PoPBr in P3m1
functional: r²SCAN+D3(BJ)
enthalpy of formation: -0.13 eV atom⁻¹

Mo2TaV3C4 in P-3m1
functional: MACE-MPA-0 (machine-learned potential)
remark: without LO-TO splitting
highest phonon wavenumber at q = 0 (without LO–TO splitting): 528 1/cm

MnBO₃ in R3̄c
functional: DFT-HSE06
calculated bandgap: 0.00 eV

V₃Ni₄ in I4/mmm, cell parameters taken from Ta₃Ni₄
functional: DFT-r2SCAN
mean density of states in a window of roughly ±0.2 eV centred on EF: 0.891 states/eV per atom

scheelite-type YVO₄
functional: DFT-HSE06
cell length a: 5.019 Å
c-axis length: 11.20 Å
theoretical density: 4.799 g/cc
average distance from each atom to its closest neighbor: 1.819 Å
distance from yttrium to the closest atom in its first coordination shell: 2.354 Å
distance from yttrium to the furthest atom in its first coordination sphere: 2.384 Å
lab value: a = 5.032, c = 11.233 Å (powder, synchrotron X-ray diffraction); YVO4 (I41/amd): density 4.22 g/cm³ (298 K)

Pt₃HgIn₂ in P4/mmm
functional: DFT (LDA)
enthalpy of formation: -0.34 eV atom⁻¹

Be₄ZnSe₅ in I4̄m2
functional: PET-OMat-S+D3(BJ) (machine-learned potential)
bulk modulus K: 77 GPa

CeNi₂In in Fm3̄m
functional: optPBE-vdW
softest optical mode frequency at q = 0 (negative if unstable): -35.03 1/cm

In₃Al₂P₂N₂As in Pm, under uniaxial strain of +3% in the [001] direction, other dimensions fixed
functional: DFT-HSE06
remark: doubtful: the k-points may have missed a band edge, or a crossing of bands
calculated bandgap: 0.17 eV

In5P2As2Sb in R3m
functional: DFT-r2SCAN
atomic volume: 28.6 Å³ per atom

OsTlBr₆ in R3̄m, under uniaxial strain of +1.5% in the [112̄0] direction
functional: r²SCANh
net magnetization: 0.00 Bohr magnetons per atom

CaAu₅Si₂ in Immm
functional: DFT-PBEsol
mean density of states in a window of roughly ±0.2 eV centred on EF: 0.319 states/eV per atom

Sc₆MnTeSe in P6̄2m
functional: DFT-r2SCAN
atomic volume: 21.4 Å³ per atom

In₂PAs in P4/mmm
functional: GFN1-xTB (tight binding)
bulk modulus K: 98 GPa

Ge₃S₂Te₄ in P3m1, at a pressure of 4 GPa
functional: r²SCAN+rVV10
atomic volume: 23.0 Å³ per atom

C₈H₄Cl₂N₂ in C2/c, at a pressure of 2 GPa
functional: rVV10
conduction-band effective mass: 2.89 m₀

Cd₄HgO₅ in C2/m, biaxially strained by +3.6% in the (001) plane, cell otherwise fixed
functional: AM05
calculated bandgap: 0.00 eV

Al₂Te₃ in I4₁md
functional: TASK
calculated bandgap: 3.00 eV
lab value: Al2Te3 (phase not stated): band gap 2.5 eV

Fe3Ni in Immm, at 2 GPa
functional: optB88-vdW
mean density of states in a window of roughly ±0.2 eV centred on EF: 1.189 states/eV per atom
Fermi velocity averaged over the Fermi surface: 2.467 10⁵ m/s
degree of spin polarisation around EF: -37.38 %
max. atomic spin moment ms: 2.493 Bohr magnetons

Cd₄AsSe₂I in C2
functional: DFT-PBEsol
atomic volume: 30.2 Å³ per atom

Cd₃SSeTe in Imm2
functional: DFT-PBEsol
mean density of states in a window of roughly ±0.2 eV centred on EF: 0.164 states/eV per atom

UCo3 in R-3m, +3% biaxial strain in the (0001) plane
functional: CHGNet 0.3.0 (machine-learned potential)
atomic volume: 13.7 Å³ per atom

P in R3̄m, at a pressure of 6 GPa
functional: r²SCAN+D3(BJ)
atomic volume: 19.0 Å³ per atom
lab value: P (Cmce) at ambient pressure: volume 19.03 Å³/atom (293 K, diffraction)

epsilon-Fe, uud state
functional: DFT-r2SCAN
mean density of states in a window of roughly ±0.4 eV centred on EF: 0.966 states/eV per atom
degree of spin polarisation around EF: -20.50 %
max. atomic spin moment ms: 2.820 Bohr magnetons
lab value: Fe (γ, Fm-3m): ordered moment 0.7 μB (for Fe, neutron diffraction)